Simulation summary

When C₁₂H₈O₄S₄ (C222₁) is calculated with rVV10, the average volume per atom is 11 Å3/atom. In the lab, it shows a volume of 11.22 Å³/atom (293 K, diffraction).

When NbO₆Sr₂Ti (Fm-3m) is calculated with GGA-PBEsol, the formation enthalpy is -3.2 eV per atom.

We ran r²SCAN on zeta-Mn₂N and found that its electronic DOS in a window of about ±0.4 eV centered on the Fermi energy is 0.465 states/eV per atom, its spin polarization near EF is -3.70 % and its maximum site-projected spin moment is 2.532 μ_B. As measured, Mn2N (Pbcn) has an ordered moment of 1.6 μB (orthorhombic, for Mn, 120 K).

When Si₄Sn (I4₁/amd) is calculated with PET-MAD-S 1.6 (machine-learned potential), the Hill shear modulus is 42.99 GPa, the E_Hill is 108.3 GPa, the elastic constant C11 is 138.0 GPa, the elastic constant C12 is 33.17 GPa, the elastic constant C13 is 53.65 GPa and the elastic constant C33 is 118.6 GPa.

When GaSe (Fm-3m) is calculated with PBEsol+D3(BJ), the formation enthalpy is -0.4 eV per atom. Experimentally, GaSe (phase not stated) has a formation enthalpy of -145 kJ/mol, or -0.7514 eV/atom (single crystal, 298.15 K, combustion and synthesis calorimetry).

We ran GGA-PBEsol on CuNb₈Ni₃ (C2/m) and found that its formation enthalpy is -0.1 eV per atom.

When CaAl2O4 (P21/m) is calculated with HSE, the a is 5.554 Å, the b is 3.767 Å, the unit-cell parameter c is 7.057 Å, the crystallographic density Dx is 3.626 g/cm³, the mean NN distance is 1.946 Å and the interaxial angle β in the conventional cell is 101.4 deg. In experiments on it, a = 5.556, b = 3.763, c = 7.056 Å (on the paper's own axes). In experiments on CaAl2O4 (monoclinic, P21/c), the density is 2.98 g/cm³ (298 K).

We ran MACE-MPA-0 (machine-learned potential) on CuPdSn (P4/nmm) and found that its average volume per atom is 17 Å3/atom.